Simulation summary

Compound, Space group, Case, Theory, Remark, Result, experimental value
CaMgAuIn, -, "(110) film, about 12 Å thick (on the ordered crystal's own axes), with Cd for the outermost In", MS-B86bl, -, workfunction 3.72 eV, -
monoclinic zirconia, -, "Sb atom occupying a Zr lattice site, substitution level 1/16", r2SCAN, -, lattice parameter along the a axis 5.162 Å; unit cell dimension b 5.222 Å; cell parameter along the c axis 5.353 Å; average of the 7 shortest interatomic distances from the doping site 2.210 Å; relative change in mean atomic volume 0.586 %, -
L12 Fe3Ge, -, "Re atom occupying a Fe lattice site, substitution level 1/24", r2SCAN, -, lattice parameter along the a axis 3.673 Å; average of the 12 shortest interatomic distances from the doping site 2.627 Å; relative change in mean atomic volume 0.501 %, -
tin(II) bromide (SnBr2), P-3m1, "two-dimensional (2D) nanosheet, 1L", MS-PBEl, -, electron affinity (EA) 3.93 eV, -
Hf2Zr2NbN5, Imm2, -, PET-OMAD-S (machine-learned potential), without LO-TO splitting, highest phonon wavenumber at q = 0 (without LO–TO splitting) 562 cm-1, -
Sc2IrO6(001) surface, P42/mnm, thickness t = 4.7 Å, HSE06, -, calculated energy band gap 0.00 eV, -
Cu12AlGe3, Im-3m, -, WC, doubtful: it includes the strain energy of another functional's geometry, enthalpy of mixing ΔH_mix from the Pm-3m end members Cu3Ge and Cu3Al 3.280 meV/atom, -
V3Cu, Cmmm, -, HISS, -, calculated energy band gap 0.00 eV, -
Pb2HgO2Cl2, C2/m, "two-dimensional (2D) nanosheet, 1L", HSE06, -, valence band maximum below the vacuum level 6.73 eV, -
nickel diselenite (NiSe2O5), C2/c, "neutral vacant O site (site 2 of 3), 32-site supercell, all Δμ = 0 relative to the elemental phases", r2SCAN, -, E_form 2.83 eV, -
Zr4GaPN2(11-20) surface, P-6m2, thickness t = 8.3 Å, BEEF-vdW, -, average DOS within approximately ±0.2 eV of the Fermi level 0.495 states/eV per atom, -
La2PtPdP2, P-6m2, "neutral Ar interstitial defect, 24-atom supercell", r2SCAN+SOC, -, average DOS within approximately ±0.4 eV of the Fermi level 0.295 states/eV per atom, -
ilmenite-type sodium manganese trichloride, -, "neutral Cl interstitial, 30-atom supercell", DSH, -, calculated widest band gap in the vicinity of the Fermi level 3.989 eV; calculated E_LUMO − E_HOMO 2.281 eV; total spin magnetic moment of the cell 29 Bohr magnetons; maximum local spin moment 4.700 Bohr magnetons, -
Ti2TaAlC2, P-3m1, "Si atom occupying a C lattice site (next to 3 Ta and 3 Ti), substitution level 1/16", r2SCAN+SOC, -, average DOS within approximately ±0.4 eV of the Fermi level 0.324 states/eV per atom, -
Cd5S4Se, I-4, -, r2SCAN+rVV10, -, harmonic mean of the directional hole effective masses 0.321 m₀, -
Ba2Cu2SSe2, P-1, -, r2SCAN, doubtful, me* 0.37 m₀, -
PtAu(001) surface, P4/nmm, thickness t = 8.1 Å, r2SCAN, -, workfunction 5.23 eV, -
Co2PtNi8, C2/m, "(100) surface, 12.3 Å film", PBEsol, -, average DOS within approximately ±0.2 eV of the Fermi level 1.367 states/eV per atom; spin polarisation near the Fermi level -74.13 %; maximum local spin moment 2.039 Bohr magnetons, -
ilmenite-type zinc metasilicate, R-3, "Ga atom occupying a Zn lattice site, substitution level 1/8", PBEsol, -, calculated widest band gap in the vicinity of the Fermi level 3.071 eV; calculated E_LUMO − E_HOMO 0.000 eV, -
AuAsTe, Pca21, "two-dimensional (2D) nanosheet, 1L", v2-sregTM, -, valence band maximum below the vacuum level 4.81 eV, -
BaAgSbSe3(010) surface, P21/m, thickness t = 6.3 Å, HISS+SOC, doubtful: it includes the strain energy of another functional's geometry, surface formation energy 0.47 J/m², -
MgIn2(001) surface, C2/c, thickness t = 20.6 Å, HSE06, -, workfunction 3.90 eV, -
LaFe2Si, R3m, "(11-20) surface, 5.9 Å film", HSE06, doubtful: it includes the strain energy of another functional's geometry, surface formation energy 1.19 J/m², -
t-hafnium oxide, -, -, LAK, -, cell volume per atom 11.2 Å^3/atom, HfO2 (P21/c): volume = 11.53 Å³/atom (diffraction)
VIr2Zn(110) surface, P4/mmm, thickness t = 7.9 Å, r2SCAN, -, surface formation energy 2.61 J/m², -
Ca2MgZn4Ge3, P-4m2, -, HISS, -, average DOS within approximately ±0.4 eV of the Fermi level 0.155 states/eV per atom, -
C14 Laves phase ScTc2, -, -, SCAN+rVV10, -, average DOS within approximately ±0.4 eV of the Fermi level 0.836 states/eV per atom, -
In2TiF6, C2/m, "O atom occupying a F lattice site (site 1 of 2), substitution level 1/18", SevenNet-0 (machine-learned potential), -, substitution energy 0.56 eV, -
Ca2MnBiO6, C2/m, -, PBEsol, not the ground state, bulk elastic modulus 143 GPa, -
Nb5MoC3N3, P3m1, "neutral vacant Nb site (site 1 of 5), 48-site supercell, all Δμ = 0 relative to the elemental phases", HSE06, doubtful: it includes the strain energy of another functional's geometry, E_form 3.51 eV, -
Sc2Rh3Ga(10-10) surface, P-3m1, thickness t = 3.8 Å, PBEsol, -, surface formation energy 2.05 J/m², -
LuPtP(11-20) surface, P-6m2, thickness t = 4.1 Å, r2SCAN, -, surface formation energy 1.56 J/m², -